Calculated properties

When AlAgS2 (I-42d) is measured, the band gap is 3.19 eV (the energy of the direct band-edge exciton, at 300 K, by thermoreflectance spectroscopy, on a single crystal). r2SCAN+rVV10 gives aluminum-site antimony in AlAgS₂ (P3m1) (1 in 9) a calculated largest spacing between adjacent energy levels near the Fermi level of 1.409 eV and a calculated energy gap between occupied and unoccupied states of 1.409 eV.
DFT-HSE06 gives the neutral gallium vacancy in Ga₂Os (Fddd) (36-atom cell, Ga-rich) (remark: doubtful: it includes the strain energy of another functional's geometry) a formation enthalpy of 3.54 eV.
DFT-PBEsol gives CrN₂ (P6̄m2) an enthalpy of formation of -0.53 eV/atom.
DFT (LDA) gives a 2D sheet of SnNbSe₄ (C2/m) (1 layer) a N(E) within ~0.2 eV of EF of 0.503 states/eV per atom.
PBEsol+DMFT gives a neutral O vacancy (next to 2 Mn and 1 Ti) in TiMnO4 (P21/c) (36-atom cell) a max. long-lived d moment (PM state) of 3.792 Bohr magnetons and a maximum instantaneous local moment of a d shell of 3.898 Bohr magnetons.
Measurements on BiSBr (Pnma) find a volume of 26.00 Å³/atom (diffraction). HSE06+D3 predicts that BiSBr (P21/m) has a volume per atom of 31.2 Å3/atom.
DFT-HSE06 gives the (11-20) surface of Cs5CuBi2 (R-3m) (12.9 Å film) an ionization potential (IP) of 2.26 eV.
MACE-MPA-0 (machine-learned potential) gives nitrogen-site carbon in r-BN (R3m) (1 in 32) (remark: doubtful: it includes the strain energy of another functional's geometry) an energy of substitution of 3.90 eV.
HSE06+BSE gives the (100) surface plane of alpha-Mg₂C₃ (7.9 Å film) an EB of the lowest-lying direct exciton of 0.933 eV and an energy of the first bright exciton of 0.748 eV.
DFT-r2SCAN gives the neutral hydrogen interstitial in WNbTa₂S₈ (P6̄m2) (36-atom cell) a N(E) within ~0.4 eV of EF of 0.415 states/eV per atom.
DFT-r2SCAN gives iron-site chromium in Fe₃MnSi₄ (R3) (1 in 12) a N(E) within ~0.4 eV of EF of 0.522 states/eV per atom, an electron spin polarization in an energy window around EF of -47.83 %, a net spin magnetisation per cell of 22.41 Bohr magnetons and a maximum local spin moment of 2.407 Bohr magnetons.
DFT-PBEsol predicts that the (100) surface plane of Zn₃Cd₃S₄Se₂ (C2) (6.0 Å film) has a calculated bandgap of 1.98 eV.
DFT-r2SCAN gives the (100) surface plane of VZn₂O₄ (C2/m) (15.2 Å film) a magnetic moment per atom of 0.14 μB/atom.
OFR2 gives Hg₂Ag₄Ge₂PS₇ (Imm2) (close pair) (remark: doubtful: it includes the strain energy of another functional's geometry) a pair association energy (negative favors association) of 0.129 eV.
DFT-r2SCAN predicts that the (0001) surface of BaMo3Te3 (P63/m) (9.1 Å film) has a calculated bandgap of 0.00 eV.
rMS-RPBEl predicts that Ni₃Pd₂Pt₂Fe (P2/m) has a N(E) within ~0.4 eV of EF of 0.789 states/eV per atom, an electron spin polarization in an energy window around EF of -52.81 % and a maximum local spin moment of 3.231 Bohr magnetons.
r2SCAN+D3(BJ)-ATM gives Al₃Ga₄N₃P₄ (Cm) a calculated energy gap between occupied and unoccupied states of 0.000 eV.
PBEsol+SOC predicts that cobalt-site iridium (site 3 of 5) in CoRu (P3m1) (20% Ir) has a N(E) within ~0.4 eV of EF of 1.121 states/eV per atom, a net spin magnetisation per cell of 5.171 Bohr magnetons, a maximum local spin moment of 1.507 Bohr magnetons and a largest orbital moment magnitude on any atom of 0.084 Bohr magnetons.
OFR2 gives niobium-site hafnium in TaNb₂VC₄ (P4/mmm) (1 in 8) (remark: doubtful: it includes the strain energy of another functional's geometry) an energy of substitution of -0.85 eV.
r2SCAN+D3(BJ) gives ZrOTe (P4/nmm) a cell length a of 3.644 Å and a c of 8.961 Å.
PBEsol+DMFT gives a neutral silicon-on-copper antisite defect in wurtzite-stannite MnCu₂SiS₄ (32-atom cell) a max. long-lived d moment (PM state) of 4.771 Bohr magnetons and a maximum instantaneous local moment of a d shell of 4.796 Bohr magnetons.
optPBE-vdW gives a neutral sulfur-on-copper antisite defect in Cu₃BaS₃ (R3̄) (28-atom cell) a N(E) within ~0.4 eV of EF of 0.633 states/eV per atom.
DFT-PBEsol predicts that Co2PtNi2 (C2/m) has a softest optical mode frequency at q = 0 (negative if unstable) of 158.7 1/cm.
r2SCAN-L predicts that CuPSe (Pnma) has a N(E) within ~0.4 eV of EF of 0.201 states/eV per atom.
Experimentally, GeP (C2/m) has a volume of 20.75 Å³/atom (90 K, diffraction). DFT-PBEsol gives tetragonal GeP a volume per atom of 17.6 Å3/atom.
DFT (LDA) gives platinum-site gold in PtMn₃Nb₂ (R3̄m) (1 in 4) a N(E) within ~0.4 eV of EF of 1.199 states/eV per atom.
DFT-r2SCAN predicts that TiZrMn₄Se₈ (P1̄) has a magnetic moment per atom of 1.43 μB/atom.
Experiment gives WO2 (P21/c) a volume of 11.09 Å³/atom (diffraction). DFT-r2SCAN gives rutile WO₂ (P4₂/mnm) a volume per atom of 11.0 Å3/atom.
DFT-r2SCAN gives BiCuCa (Pnma) (remark: doubtful: it relaxed to a cell whose proportions differ from the given one's by over 8%) a calculated bandgap of 0.00 eV.
DFT-PBEsol predicts that the neutral copper vacancy in Cu₃PS₄ (P4̄3m) (32-atom cell) has a N(E) within ~0.4 eV of EF of 0.362 states/eV per atom.
DFT-r2SCAN predicts that Mo₂W₃Ta₂ (C2/m) has a N(E) within ~0.4 eV of EF of 0.515 states/eV per atom.
DFT-r2SCAN gives the (110) surface plane of Al₇Ag₃ (C2/m) (8.7 Å film) a specific surface energy of 0.85 J m⁻².